Simulation summary

formula  symmetry  theory  remark  result  experiment
orthorhombic TiAg  Pmma  AM05  doubtful: it includes the strain energy of another functional's geometry  E$_{f}$ 0.08 eV/atom  TiAg (P4/nmm): formation enthalpy -3.199 kJ/mol (powder, direct synthesis calorimetry)
YSeF  C2/m  HSE  -  mean separation ⟨d⟩ between selenium and its 7 closest neighbors 3.021 Å  -